| Compound | Symmetry | Case | Functional | Mean atomic volume [Å3/atom] | experimental value |
|---|---|---|---|---|---|
| ThTaC2 | No. 166 | treated as non-magnetic | r²SCAN | 14.4 | - |
| MgCdS2 | R-3m | - | r2SCAN+rVV10 | 18.8 | - |
| DyMgPd | No. 189 | - | r²SCAN | 21.4 | - |
| TlScO2 | No. 59 | - | rev-vdW-DF2 | 16.6 | - |
| CsAgO | No. 139 | - | HSE | 27.8 | volume 26.96 Å³/atom (diffraction) |
| CdGaON | No. 29 | - | r2SCAN+rVV10 | 13.3 | - |
| Sr3Ga2As4 | No. 15 | - | HSE | 27.2 | - |
| Li2AgGa2 | No. 166 | - | r²SCAN | 15.2 | - |
| CaIrO4 | No. 4 | - | r²SCAN | 12.2 | - |
| BaMn2Ru4O11 | C2/c | - | r²SCAN | 11.3 | - |
| Nd3IO7 | C2221 | - | r²SCAN | 15.5 | - |
| LiTbS2 | R-3m | - | rev-vdW-DF2 | 20.2 | - |
| Mg4Ta2O9 | No. 158 | - | r²SCAN | 10.8 | Mg4Ta2O9 (P-3c1): volume 10.82 Å³/atom (diffraction) |
| W2C | No. 60 | - | r²SCAN | 12.4 | - |
| Y2ZrO5 | No. 15 | - | r²SCAN | 13.7 | - |
| Mg4Mo2O9 | No. 15 | - | r2SCAN+rVV10 | 10.5 | - |
| AgCuVO4 | No. 62 | - | r2SCAN+U | 11.9 | - |
| YPtSi | No. 62 | - | r²SCAN | 18.6 | - |
| YRu2P2 | I4/mmm | - | r²SCAN | 15.6 | - |
| BaPb(BO3)2 | No. 148 | - | r2SCAN+rVV10 | 13.6 | - |
| HgCN5H2 | P21/c | - | r2SCAN+rVV10 | 11.8 | volume 12.14 Å³/atom (298 K, diffraction) |
| Sb2Te3 | Pnma | - | HSE06+D3 | 30.6 | Sb2Te3 (R-3m): volume 31.24 Å³/atom (diffraction) |
| ZnFeGaO4 | No. 74 | - | r²SCAN | 10.5 | - |
| Sr2MnAs2 | No. 72 | - | r2SCAN+rVV10 | 26.9 | - |
| V6SiC4 | No. 194 | - | r²SCAN | 10.3 | - |
| TbNi4Cu | No. 65 | - | r²SCAN | 13.4 | - |
| K2MgSnTe4 | I-42m | - | r²SCAN | 34.9 | - |
| SmNiGa | No. 62 | - | r²SCAN | 18.4 | - |
| TiNi | No. 65 | treated as non-magnetic | r²SCAN | 13.3 | TiNi (P21/m): volume 13.73 Å³/atom (diffraction) |
| Sn3Sb2Te6 | No. 166 | treated as non-magnetic | r2SCAN+rVV10 | 32.5 | - |
| Mg2CdZnS4 | No. 121 | - | r²SCAN | 22.5 | - |
| RbDyCdSe3 | Cmcm | - | r2SCAN+rVV10 | 29.3 | - |